Calculated properties

DFT-LDA run on ZrSnO4 (I41md) finished: cell volume per atom = 12.1 Å³/atom
rev-vdW-DF2 run on WNbSSe3 (P3m1), at 8 GPa finished: cell volume per atom = 18.6 Å³/atom
DFT (PBEsol) run on Mg5CaAs4 (P-3m1), -4.5% biaxial strain in the (10-10) plane finished: cell volume per atom = 20.7 Å³/atom
r²SCAN+rVV10 run on Sn2AuInNi2 (P-4m2) finished: cell volume per atom = 18.5 Å³/atom
DFT (PBEsol) run on Mo2W4TiTa (P-4m2) finished: cell volume per atom = 15.7 Å³/atom
PET-MAD-S 1.6+D3(BJ) (machine-learned potential) run on ordered RbCd0.5Zn0.5Bi (P-6m2) finished: cell volume per atom = 36.3 Å³/atom
r2SCAN meta-GGA run on RuMnP4 (P2/m) (remark: doubtful) finished: cell volume per atom = 14.5 Å³/atom
r²SCAN-L run on Cu4AgHf (F-43m) finished: cell volume per atom = 14.0 Å³/atom
BEEF-vdW run on K2GeBr4 (C2/m) finished: cell volume per atom = 34.2 Å³/atom
DFT-LDA run on SnPb2S3 (P2_1/m) finished: cell volume per atom = 24.4 Å³/atom
vdW-DF-C09 run on InLiSe2 (P-4m2) finished: cell volume per atom = 26.0 Å³/atom
DFT (PBEsol) run on Nb3HfN4 (Pmm2) finished: cell volume per atom = 10.7 Å³/atom
PET-OMat-S+D3(BJ) (machine-learned potential) run on AgC2N3 (Pnma) finished: cell volume per atom = 14.6 Å³/atom; vs measured: volume 14.53 Å³/atom (diffraction)
r2SCAN meta-GGA run on Al4NP2As (P-4m2) finished: cell volume per atom = 17.8 Å³/atom
ωB97X run on SnSi5 (C2/m) finished: cell volume per atom = 21.3 Å³/atom
r2SCAN meta-GGA run on Cd2GeTe4 (I-4) finished: cell volume per atom = 33.8 Å³/atom
PET-OMat-S (machine-learned potential) run on TiCo2Ge (Fm-3m), -1% biaxial strain in the (110) plane finished: cell volume per atom = 12.3 Å³/atom
MACE-MPA-0 (machine-learned potential) run on LaPtSbO6 (P312) finished: cell volume per atom = 14.3 Å³/atom
vdW-DF3-opt2 run on SiP (R3m), at 4 GPa finished: cell volume per atom = 18.5 Å³/atom; vs measured: SiP (Cmc21) at ambient pressure: volume 20.64 Å³/atom (293 K, diffraction)
r²SCAN+D3(BJ)-ATM run on ordered HgSn0.5Ge0.5P2 (I-4) finished: cell volume per atom = 23.6 Å³/atom
HISS run on ordered Mg0.5Zn0.5Te (I-42d) finished: cell volume per atom = 31.0 Å³/atom
HSE06 hybrid DFT run on Ga3ZnN4 (P-43m) finished: cell volume per atom = 11.5 Å³/atom
TM run on ordered HgSn0.5Si0.5As2 (I-42m) finished: cell volume per atom = 25.9 Å³/atom
HSE03 run on Zn3Pd2 (P-3m1) finished: cell volume per atom = 16.3 Å³/atom
DFT (PBEsol) run on AgAlS2 (R-3m) finished: cell volume per atom = 19.3 Å³/atom; vs measured: AgAlS2 (P3m1): volume 18.14 Å³/atom (diffraction)
r2SCAN meta-GGA run on Zr3MgN (Pmmm), -1.2% biaxial strain in the (100) plane finished: cell volume per atom = 18.8 Å³/atom
AM05 run on Sr2SiO4 (Fddd) finished: cell volume per atom = 15.2 Å³/atom
DFT (PBEsol) run on ordered Mg0.4Zn0.6S0.6Te0.4 (R3m) finished: cell volume per atom = 24.1 Å³/atom
r²SCAN+rVV10 run on Al2RuNi (I-4m2) finished: cell volume per atom = 12.8 Å³/atom
r2SCAN meta-GGA run on Zr2NiGa3 (R-3m) finished: cell volume per atom = 16.1 Å³/atom
r2SCAN meta-GGA run on CdCl2 (P4_2/mnm) finished: cell volume per atom = 25.5 Å³/atom; vs measured: CdCl2 (R-3m): volume 24.94 Å³/atom (diffraction)
r2SCAN meta-GGA run on Mo3Ta2HfC6 (P4/mmm) finished: cell volume per atom = 10.9 Å³/atom